Calculated properties

Task: estimate the GGA-PBEsol result for CrB-type scandium monosilicide (Cmcm).
Answer: K_0 109 GPa

Task: estimate the r²SCAN result for cubic Mg3MnS4 (P-43m) (remark: without LO-TO splitting).
Answer: highest optical phonon frequency at Γ 337 cm^-1

Q: What does r²SCAN give for Y3Bi2Te (P-3m1)?
A: The resistivity ρ at 300 K is 29 μΩ cm.

Q: What does r2SCAN+rVV10 give for cubic Ba3SbO (Pm-3m)?
A: The ρ is 5.89 g/cm3, the decomposition energy ΔE_d (compound minus competing phases) is 29 meV per atom, the crystal binding energy relative to isolated atoms is 4.27 eV per atom and the N(E_F) is 0.51 per eV per atom.

Task: estimate the HSE result for monoclinic PbBeGeO4 (Cm).
Answer: calculated minimum direct band gap 5.23 eV

Q: What does r²SCAN give for trigonal YAlTeO6 (P-31c)?
A: The ρ is 5.30 g/cm3, the decomposition energy ΔE_d (compound minus competing phases) is -14 meV per atom and the crystal binding energy relative to isolated atoms is 5.60 eV per atom.

Task: estimate the r²SCAN result for MnCu8 (I4/mmm).
Answer: bandwidth of hyperbolic dispersion 0.00 eV, C* (CIE L*C*h) 4, lightness in CIE L*a*b* colour space 84, a* (redness/greenness) 0.00, b* component in CIE L*a*b* color space 4 and lowest principal plasma energy 5.46 eV

Q: What does r2SCAN+rVV10 give for triclinic NbSe2Cl2 (P-1)?
A: The elastic shear modulus is 17 GPa and the elastic modulus is 44 GPa.

Q: What does rev-vdW-DF2 give for Mg2Si (Fm-3m)?
A: The calculated bandgap energy is 0.2 eV.
As measured, Mg2Si (Fm-3m) has a band gap of 0.77 eV (extrapolated to 0 K).

Q: What does Boltzmann equation in the hybrid HSE06 give for double perovskite NiMnIn2O6?
A: The κ_C/(κ_P + κ_C) at 300 K (phonon BTE, HSE06) is 19.00 % and the HSE06 average phonon linewidth-to-frequency ratio at 300 K is 4.0 %.

Task: estimate the TASK result for orthorhombic ordered ZnSn0.5Si0.5N2 (Pmn2_1).
Answer: calculated direct–fundamental bandgap difference (TASK) 0.00 eV

Q: What does linear response in PBEsol give for niobium indium carbide MAX phase?
A: The electron-phonon coupling strength is 0.32.

Task: estimate the r²SCAN result for monoclinic Pt8Si2B (C2/m).
Answer: magnetic moment 0.0 Bohr magnetons per atom

Task: estimate the r²SCAN result for monoclinic MgTiN2 (P2/c).
Answer: elastic shear modulus 164 GPa and elastic modulus 385 GPa

Task: estimate the r2SCAN+rVV10 result for tetradymite (Bi2Te2S) (R-3m).
Answer: min. optical phonon freq. (Γ point) 36 cm^-1, ω_max(Γ) with LO–TO splitting 228 cm^-1 and out-of-plane ε_0 16.41

Q: What does r²SCAN give for Sc4PtGa3 (Pmm2)?
A: The second-highest principal plasma energy divided by the highest is 0.50, the solar absorptance α_s (flat surface) is 43 %, the light transmittance τ_v of a layer of thickness 10 nm under daylight illumination is 34 %, the −ε_1/ε_2 at 633 nm is 0.30, the 633 nm reflectivity is 57 % and the variation of reflectance R with polarisation at 633 nm is 8 points.